{"formula": "tetragonal Nb1 O8 Sc1 Si2", "sg": "I-4, #82", "xc": "HSE06", "calculated largest energy gap near the Fermi level [eV]": 4.388, "calculated E_LUMO − E_HOMO [eV]": 4.388}
{"formula": "M'-LuTaO4", "sg": "P2/c", "case": "Au substituting for Ta, 1 in 4", "xc": "r²SCAN", "calculated largest energy gap near the Fermi level [eV]": 2.028, "calculated E_LUMO − E_HOMO [eV]": 1.920}
{"formula": "Ga5Al3Se4S4", "sg": "P3m1", "case": "Te substituting for S (site 1 of 4), 1 in 12", "xc": "HSE06+D3(BJ)", "calculated largest energy gap near the Fermi level [eV]": 1.577, "calculated E_LUMO − E_HOMO [eV]": 1.577}
{"formula": "trigonal Cd5 S7 Se1 Zn3", "sg": "P3m1, #156", "case": "neutral Cd vacancy (V_Cd) (site 3 of 5), supercell of 48 atoms", "xc": "LDA", "calculated largest energy gap near the Fermi level [eV]": 0.901, "calculated E_LUMO − E_HOMO [eV]": 0.000}
{"formula": "monoclinic Cr1 Mg1 O4", "sg": "C2/m, #12", "case": "N substituting for O (N_O) (site 3 of 5), 1 of 32 replaced", "xc": "PBE0", "calculated largest energy gap near the Fermi level [eV]": 3.179, "calculated E_LUMO − E_HOMO [eV]": 3.179, "M_tot per cell [μ_B]": 1, "largest local spin magnetic moment μ_spin [μ_B]": 0.571}
{"formula": "ferroelectric LiTaO3", "sg": "R3c, #161", "case": "Pb substituting for Ta (Pb_Ta), 1 of 8 replaced", "xc": "LDA", "calculated largest energy gap near the Fermi level [eV]": 2.721, "calculated E_LUMO − E_HOMO [eV]": 0.000, "observed": "undoped LiTaO3 (R3c): band gap = 4.7 eV"}
{"formula": "tetragonal Br5 Cs2 I1 Zr1", "sg": "I4mm, #107", "case": "neutral I vacancy (V_I), supercell of 36 atoms", "xc": "PBEsol", "calculated largest energy gap near the Fermi level [eV]": 2.472, "calculated E_LUMO − E_HOMO [eV]": 0.000}
{"formula": "Al2SnO5", "sg": "Cmcm", "case": "Ga substituting for Sn, 1 in 6", "xc": "r²SCAN", "calculated largest energy gap near the Fermi level [eV]": 3.884, "calculated E_LUMO − E_HOMO [eV]": 0.025}
{"formula": "CaTeO4", "sg": "Pbcn", "case": "N substituting for O (next to 2 Te), 1 in 32", "xc": "mBEEF", "calculated largest energy gap near the Fermi level [eV]": 1.769, "calculated E_LUMO − E_HOMO [eV]": 1.769}
{"formula": "tetragonal Bi2 O2 Se1", "sg": "I4/mmm, #139", "case": "Cr substituting for Bi (Cr_Bi), 1 of 10 replaced", "xc": "HSE06", "remark": "doubtful", "calculated largest energy gap near the Fermi level [eV]": 0.759}
{"formula": "triclinic Mo3 Se5 Te3 W1", "sg": "P1, #1", "case": "I substituting for Te (I_Te) (next to 2 Mo and 1 W), 1 of 6 replaced", "xc": "HSE06+D3(BJ)", "calculated largest energy gap near the Fermi level [eV]": 0.548, "calculated E_LUMO − E_HOMO [eV]": 0.000}
{"formula": "chalcopyrite AgGaSe2", "sg": "I-42d, #122", "case": "Ta substituting for Ag (Ta_Ag), 1 of 10 replaced", "xc": "HISS", "calculated largest energy gap near the Fermi level [eV]": 1.760, "observed": "undoped AgGaSe2 (chalcopyrite, I-42d): band gap = 1.8 eV (298 K)"}
{"formula": "orthorhombic Al3 Ga1 In3 P7", "sg": "Imm2, #44", "xc": "HSE06", "calculated largest energy gap near the Fermi level [eV]": 2.057, "calculated E_LUMO − E_HOMO [eV]": 2.057}
{"formula": "Cs2Sr2AsSb", "sg": "P4mm", "case": "neutral Cs-on-Sr antisite, 24-atom cell", "xc": "HISS", "remark": "doubtful: the k-mesh, or the interpolation on it, may be too coarse", "calculated largest energy gap near the Fermi level [eV]": 1.059}
{"formula": "zeta-V2O5", "sg": "C2/m", "xc": "r²SCAN", "calculated largest energy gap near the Fermi level [eV]": 1.774, "calculated E_LUMO − E_HOMO [eV]": 1.774, "observed": "V2O5 (layered bulk V2O5, Pmmn): optical gap = 2.35 eV (optical measurement from earlier literature)"}
{"formula": "monoclinic Cd5 S6 Zn1", "sg": "Pm, #6", "xc": "LDA", "calculated largest energy gap near the Fermi level [eV]": 1.081, "calculated E_LUMO − E_HOMO [eV]": 1.081}
{"formula": "monoclinic Cl3 Ge1 K1", "sg": "P2_1/m, #11", "xc": "r2SCAN+D3(BJ)", "calculated largest energy gap near the Fermi level [eV]": 3.972, "calculated E_LUMO − E_HOMO [eV]": 3.972}
{"formula": "monoclinic Mg1 O6 Sn3 Zn2", "sg": "Cm, #8", "xc": "HSEsol", "calculated largest energy gap near the Fermi level [eV]": 2.754, "calculated E_LUMO − E_HOMO [eV]": 2.754}
{"formula": "CdSiP2 chalcopyrite", "xc": "DD-r2SCANH", "calculated largest energy gap near the Fermi level [eV]": 2.111, "calculated E_LUMO − E_HOMO [eV]": 2.111, "observed": "band gap = 2.25 eV"}
{"formula": "hexagonal Ba1 O9 Si4", "sg": "P-6c2, #188", "case": "Te substituting for Si (Te_Si) (6-fold site), 1 of 8 replaced", "xc": "GW (G0W0 from HSE06)", "calculated largest energy gap near the Fermi level [eV]": 5.838, "calculated E_LUMO − E_HOMO [eV]": 5.838}
{"formula": "chalcopyrite CuBSe2", "xc": "AM05", "calculated largest energy gap near the Fermi level [eV]": 1.417, "calculated E_LUMO − E_HOMO [eV]": 1.417}
{"formula": "Zn2OS", "sg": "I-42d", "case": "Se substituting for O, 1 in 10", "xc": "RS-DDH", "calculated largest energy gap near the Fermi level [eV]": 2.687, "calculated E_LUMO − E_HOMO [eV]": 2.687, "observed": "ZnO0.5S0.5 (alloy): band gap = 2.6 eV (film)"}
{"formula": "triclinic Bi1 Ga1 O3", "sg": "P-1, #2", "xc": "HSE06", "remark": "doubtful: it relaxed to a cell whose proportions differ from the given one's by over 8%", "calculated largest energy gap near the Fermi level [eV]": 4.566, "calculated E_LUMO − E_HOMO [eV]": 4.566}
{"formula": "alpha-Ga4GeO8", "sg": "C2/m, #12", "case": "Hg substituting for Ga (Hg_Ga) (6-fold site), 1 of 8 replaced", "xc": "PBEsol", "calculated largest energy gap near the Fermi level [eV]": 0.919, "calculated E_LUMO − E_HOMO [eV]": 0.000}
{"formula": "hexagonal GaTe", "sg": "P6_3/mmc, #194", "case": "Ge substituting for Te (Ge_Te), 1 of 16 replaced", "xc": "r2SCAN+D3(BJ)", "calculated largest energy gap near the Fermi level [eV]": 0.655, "calculated E_LUMO − E_HOMO [eV]": 0.655, "observed": "GaTe (P63/mmc): smallest direct gap = 1.45 eV (film, optical transmission)"}
{"formula": "InPb2I5", "sg": "Fmmm", "case": "neutral Pb vacancy, 32-atom cell", "xc": "HSE06", "calculated largest energy gap near the Fermi level [eV]": 2.171, "calculated E_LUMO − E_HOMO [eV]": 0.000}
{"formula": "GeS2", "sg": "P42/nmc", "case": "Bi substituting for S, 1 in 16", "xc": "HSE06+D3(BJ)", "remark": "doubtful: a missing or small moment may come from starting with too little spin, or none", "calculated largest energy gap near the Fermi level [eV]": 0.486, "calculated E_LUMO − E_HOMO [eV]": 0.000, "M_tot per cell [μ_B]": 0.000, "largest local spin magnetic moment μ_spin [μ_B]": 0.000, "observed": "undoped GeS2 (amorphous): optical gap = 3.15 eV"}
{"formula": "monoclinic H3 O2 Rb1", "sg": "Cc, #9", "xc": "mBJ", "calculated largest energy gap near the Fermi level [eV]": 7.308, "calculated E_LUMO − E_HOMO [eV]": 7.308}
{"formula": "stannite Cu2CdSnS4", "sg": "I-42m, #121", "case": "Ti substituting for Sn (Ti_Sn), 1 of 4 replaced", "xc": "HSE06", "calculated largest energy gap near the Fermi level [eV]": 1.616, "calculated E_LUMO − E_HOMO [eV]": 1.616, "observed": "undoped Cu2CdSnS4 (tetragonal, I-42m): band gap = 1.4 eV"}
{"formula": "orthorhombic MgSiN2", "sg": "Pna21", "case": "Ge substituting for N (site 2 of 2), 1 in 16", "xc": "GW (G0W0 from r2SCAN)", "calculated largest energy gap near the Fermi level [eV]": 2.112, "calculated E_LUMO − E_HOMO [eV]": 1.696, "observed": "undoped MgSiN2 (Pna21): band gap = 5.6 eV (X-ray emission and absorption)"}
{"formula": "orthorhombic Cd2SnO4", "case": "Pb substituting for Sn (Pb_Sn), 1 of 4 replaced", "xc": "r²SCAN", "calculated largest energy gap near the Fermi level [eV]": 0.864, "calculated E_LUMO − E_HOMO [eV]": 0.864}
{"formula": "S5 Se5 Sn4 Ti1", "case": "2D form", "xc": "r2SCAN+D3(BJ)-ATM", "calculated largest energy gap near the Fermi level [eV]": 0.527, "calculated E_LUMO − E_HOMO [eV]": 0.527}